DFT results

| Crystal | Space group | Theory | Remark | Result | measured |
|---|---|---|---|---|---|
| gas-phase dissociative ionization e⁻ + GaMe(SH) → Ga(SH)⁺ + CH3 + 2 e⁻ | - | CCSD(T)//ωB97X-D3(BJ) | not checked against measurements | thermodynamic energy threshold E_thr at 0 K 10.06 eV | - |
| tetragonal CaNi2Si2 | #139 | RPBE | - | cell length a 4.0336 angstrom; cell length c 9.7532 angstrom | a = 3.987, c = 9.672 Å (diffraction) |